Crystal & Symmetry & Case & Functional & Remark & Result & measured \\
\hline
In$_{2}$Ga$_{2}$S$_{3}$Se & Cm & +3% equibiaxial strain in (100), other strain components zero & HISS & - & calculated smallest direct gap 1.682 eV & - \\
Tl$_{3}$VO$_{4}$ & Imm2 & -1.5% axial strain in the [100] direction & LDA & - & calculated smallest direct gap 2.516 eV & - \\
ScTaO$_{4}$ & C2/c & -3.6% equibiaxial strain in (001), other strain components zero & LDA & - & calculated smallest direct gap 3.766 eV & - \\
BaAu$_{2}$O$_{4}$ & I4$_{1}$/a & - & HSE06 & - & calculated smallest direct gap 3.124 eV & - \\
Li$_{2}$TeIBr$_{5}$ & Cm & - & HSE06+D3 & - & calculated smallest direct gap 2.830 eV & - \\
Mg$_{2}$CdZn$_{2}$Te$_{5}$ & I$\bar{4}$m2 & - & HSE06 & - & calculated smallest direct gap 2.274 eV & - \\
LuAt$_{3}$ & Cmcm & constrained to the LaAt$_{3}$ lattice & HSE06+D3(BJ) & - & calculated smallest direct gap 2.165 eV & - \\
Bi$_{2}$GeO$_{5}$ & Cmc2$_{1}$ & +1.5% equibiaxial strain in (100), other strain components zero & HSE06 & - & calculated smallest direct gap 3.768 eV & Bi2GeO5 (orthorhombic, Cmc21): optical gap = 3.35 eV (powder, nanostructure, from absorption edge near 370 nm, nanosheet microflowers, UV-vis diffuse reflectance) \\
SnPtSe$_{4}$ & Imma & - & MGGAC & - & calculated smallest direct gap 1.185 eV & - \\
NaLiCuPS$_{4}$ & I$\bar{4}$ & -0.8% (001) biaxial strain & r2SCAN+D3(BJ) & - & calculated smallest direct gap 2.347 eV & - \\
monoclinic InGaAl2P4 & Cm & - & HSE06 & - & calculated smallest direct gap 2.527 eV & - \\
Cs$_{2}$TlVSe$_{4}$ & I$\bar{4}$2m & at a pressure of 0.5 GPa & evGW0@PBEsol & - & calculated smallest direct gap 3.558 eV & - \\
SiP & R$\bar{3}$m & - & rev-vdW-DF2 & - & calculated smallest direct gap 1.906 eV & SiP (Cmc21): band gap = 1.71 eV \\
Mg$_{2}$HgO$_{3}$ & P$\bar{6}$m2 & - & M11 & - & calculated smallest direct gap 5.930 eV & - \\
GaAl3P3As & Pm & - & PBEsol & - & calculated smallest direct gap 1.415 eV & - \\
Cd$_{5}$Hg$_{2}$S$_{6}$Se & Imm2 & +1% axial strain in the [100] direction & HSE06 & - & calculated smallest direct gap 1.219 eV; energy relative to the unstrained cell 0.417 meV/atom; uniaxial stress, positive in tension 0.514 GPa & - \\
Cs3NaAu2AsP & Pm & - & PBEsol0 & - & calculated smallest direct gap 1.466 eV & - \\
Ca$_{2}$RuH$_{6}$ & Fm$\bar{3}$m & constrained to the Sr$_{2}$RuH$_{6}$ lattice & HSE06 & - & calculated smallest direct gap 3.620 eV & - \\
MgGeAs2 & I-42d & at 1.5 GPa & PBEsol & - & calculated smallest direct gap 0.812 eV & - \\
ZrAuGa & F$\bar{4}$3m & - & HSE06 & - & calculated smallest direct gap 1.027 eV & - \\
Al$_{6}$P$_{3}$As$_{2}$Sb & Pmm2 & constrained to the Ga$_{6}$P$_{3}$As$_{2}$Sb lattice & HSE06 & - & calculated smallest direct gap 1.608 eV & - \\
AgBS2 & C2/c & - & HSE06+D3 & - & calculated smallest direct gap 3.087 eV & - \\
BaAu$_{2}$GeSe$_{4}$ & I222 & - & PBEsol & doubtful: the gap is so narrow that the bands may be crossed or inverted & calculated smallest direct gap 0.123 eV & - \\
In$_{2}$CdF$_{4}$ & I4/mmm & - & HSE06 & - & calculated smallest direct gap 1.969 eV & - \\
CdTe & Pmmn & - & AM05 & - & calculated smallest direct gap 0.739 eV & CdTe (cubic, F-43m): band gap = 1.44 eV (direct) \\
AgSn2Br5 & C2/c & - & M06-SX & - & calculated smallest direct gap 3.642 eV & - \\
GaAl$_{2}$BAs$_{4}$ & P3m1 & constrained to the GaAl$_{2}$BP$_{4}$ lattice & HSE06 & - & calculated smallest direct gap 0.974 eV & - \\
Cs$_{4}$ZnP$_{2}$ & R$\bar{3}$m & - & HSE06 & - & calculated smallest direct gap 1.810 eV & - \\
BeZnSi$_{2}$Sb$_{4}$ & I$\bar{4}$ & - & r2SCAN & - & calculated smallest direct gap 1.121 eV & - \\
Sn$_{2}$Ge$_{2}$Se$_{3}$Te & Pm & - & DD-RSH-CAM & - & calculated smallest direct gap 0.940 eV & - \\
MgHfN2 & R-3m & - & r2SCAN & - & calculated smallest direct gap 2.767 eV & - \\
zinc-blende GaAs & F-43m & +4.5% shear strain between [001] and [110] & N12-SX & - & calculated smallest direct gap 1.178 eV; energy relative to the unstrained cell 8.978 meV/atom; shear stress 2.785 GPa & unstrained GaAs (F-43m): band gap = 1.4 eV (300 K) \\